First-principles data

- lanthanum copper zirconium nitride (LaCuZr2N4) (No. 11), lead substitutional on copper, on 1 of 4 sublattice sites: vdW-DF2 calculated widest band gap in the vicinity of the Fermi level 0.350 eV, calculated energy separation between the highest filled and lowest empty states 0.000 eV
- RhBr3 (C2/m), sheet, 4 layers: PET-MAD-S 1.6+D3(BJ) (machine-learned potential) energy of cleavage 0.3 J/m^2
- hafnium platinum selenide (HfPt4Se10) (No. 164), neutral platinum self-interstitial, 45-atom host supercell: mBEEF electronic density of states near the Fermi level (within about 0.4 eV) 0.145 states/eV per atom
- Ba2LaNbO6 (C2/m), Ir substituting for Nb, 1 in 4: DFT-PBEsol (remark: doubtful: two programs disagree under PBEsol) substitution energy 7.3 eV
- Cu2InAlO4 (C2/m), neutral Al vacancy, 32-atom cell, from the pure elements: PET-OMat-S (machine-learned potential) defect formation energy 8.5 eV
- scandium nickel carbide (ScNiC2) (No. 129): DFT-HSE06 electronic density of states near the Fermi level (within about 0.2 eV) 0.284 states/eV per atom
- Heusler Co2MnGa (Fm-3m), Au substituting for Ga, 1 in 8: DFT-r2SCAN electronic density of states near the Fermi level (within about 0.4 eV) 0.802 states/eV per atom, spin polarization P close to the Fermi level -14.35 %, net spin magnetic moment per cell 40.12 μ_B, largest local spin magnetic moment μ_spin 3.202 μ_B
- intermetallic Ta3MnRu2 (110) (No. 123), d_slab = 6.4 Å: DFT-HSE06 workfunction 4.7 eV
- intermetallic Nb2W2Mo3 (001) (No. 12), d_slab = 21.1 Å: DFT-HSE06 electronic density of states near the Fermi level (within about 0.2 eV) 0.486 states/eV per atom
- lutetium bismuth oxide (Lu2BiO2) (No. 139), (101) surface plane, d_slab = 10.9 Å: rMS-RPBEl (remark: doubtful) workfunction 2.4 eV
- CdZn3S2Te2 (11-20) (No. 156), d_slab = 8.3 Å: DFT-r2SCAN γ_surf 0.3 J/m^2
- ullmannite-type IrBiTe: DFT-PBEsol heat of formation -0.2 eV per atom
- SrHOI (010) (No. 62), d_slab = 10.5 Å: r2SCAN+rVV10 electron affinity (EA) 1.5 eV
- scandium tungsten oxide (Sc6WO12) (No. 148), sodium substitutional on scandium, 8.33% Na-doped: DFT-r2SCAN lattice parameter along the a axis 9.288 Å, unit-cell parameter c 8.796 Å, average distance from the dopant site to its 6 nearest neighbors 2.310 Å, ΔV_atom/V_atom 0.685 %
- Cs2GeAs2 (Ibam), neutral Ge vacancy, 30-atom cell, from the pure elements: DFT-PBEsol defect formation energy 3.7 eV
- intermetallic V6Mo (No. 148): MACE-MPA-0 (machine-learned potential) elastic stiffness constant C44 61.17 GPa, νH 0.409, polycrystalline longitudinal elastic wave velocity vl 5.912 km s⁻¹, transverse acoustic velocity vT in polycrystalline form 2.325 km s⁻¹, Debye temperature (elastic) 327.8 K
- La2Ni2In (P4/mbm): DFT-r2SCAN lattice parameter along the a axis 7.627 Å, unit-cell parameter c 3.868 Å, ρ 7.528 g/cc, avg. NN distance rNN 2.799 Å, minimum interatomic distance 2.534 Å; vs experiment: a = 7.645, c = 3.891 Å (tetragonal Mo2FeB2 type, single crystal, powder XRD)
- intermetallic LaIrIn2 (001) (No. 63), d_slab = 16.3 Å: DFT (LDA) (remark: doubtful: it includes the strain energy of another functional's geometry) γ_surf 1.3 J/m^2
- Mo3S2Se4, neutral missing sulfur atom (site 1 of 2) in a sheet, 27-atom host supercell: DFT-HSE06 calculated widest band gap in the vicinity of the Fermi level 1.292 eV, calculated energy separation between the highest filled and lowest empty states 1.292 eV
- intermetallic Co2PdNi6 (001) (No. 12), d_slab = 21.3 Å: DFT-HSE06 (remark: doubtful: it includes the strain energy of another functional's geometry) γ_surf 2.0 J/m^2
- AuSbTe (C2/c), (110) surface, 4.2 Å film: DFT-HSE06 γ_surf 0.1 J/m^2
- Nb3In (P4/mmm), (110) surface, 9.6 Å film: DFT-r2SCAN workfunction 4.7 eV
- Ti6HfIn (Amm2): DFT-r2SCAN ρ 6.549 g/cc, avg. NN distance rNN 2.920 Å, average distance from In to its 12 nearest neighbors 2.979 Å, average distance from Hf to its 12 nearest neighbors 2.967 Å
- NaAlP2Se6 (No. 5), nanosheet, layer count 3: HSE06+D3 energy of cleavage 0.2 J/m^2